DFT results

## Si2C3 (space group No. 12), [100] axis strained uniaxially by +1%
PET-MAD-S 1.6+D3(BJ) (machine-learned potential) results
volume: 9.9 Å³/atom

## Y3TiCo8 (space group No. 160)
DFT-PBEsol results
volume: 13.9 Å³/atom

## Nb2MnCu9 (space group P4/mmm)
DFT-PBEsol results
remark: not the ground state
volume: 13.0 Å³/atom

## PbSe (space group No. 139)
r²SCAN+rVV10 results
volume: 29.0 Å³/atom
experiment: PbSe (Fm-3m): volume 28.71 Å³/atom (diffraction)